When the palladium thallium fluoride PdTl2F6 (space group Fm-3m) (uniaxial ε_[110] = -2.25%, ε_⊥ = 0) is calculated with DFT (LDA), the calculated smallest direct gap is 1.131 eV.

When ZnCd2 intermetallic (space group Fm-3m) (cell parameters taken from ZnSn2) is calculated with DFT-r2SCAN (remark: doubtful: two programs disagree under PBEsol), the phonon-limited resistivity at 300 K is 14.4 μΩ cm.

When BeCdGeS3O (space group P1) (+1% isotropic strain within the (010) plane) is calculated with DFT-HSE06, the calculated band gap is 2.94 eV.

We ran DD-r²SCANH on Ga3AlPAs3 (space group Pmm2) (-3% isotropic strain within the (001) plane) and found that its calculated band gap is 1.77 eV.

We ran DFT-HSE06 on VPt5 (space group Cmmm) and found that its lowest optical phonon at the zone centre (negative if imaginary) is 95.62 cm⁻¹.

We ran DFT-PBEsol on Ruddlesden-Popper Sr2TiO4 (space group I4/mmm) and found that its mean electronic relative permittivity is 5.054, its long-wavelength refractive index (mean over directions) is 2.248 and its birefringence (extraordinary less ordinary index) is -0.069. Experiment gives it an electronic permittivity of 4.5 (powder, infrared reflectivity fit).

We ran DFT-HSE06 on AlPd2Cu (space group Fm-3m) and found that its formation energy is -0.77 eV/atom.

When the hafnium zirconium oxide HfZrO (space group P3m1) is calculated with DFT-PBEsol, the density of states within about 0.2 eV of the Fermi level is 0.290 states/eV per atom, the mean Fermi velocity is 5.353 10⁵ m/s, the shear modulus (Hill average) is 99.30 GPa, the Young's modulus (Hill average) is 252.1 GPa, the elastic constant C11 is 320.5 GPa and the elastic constant C12 is 99.74 GPa.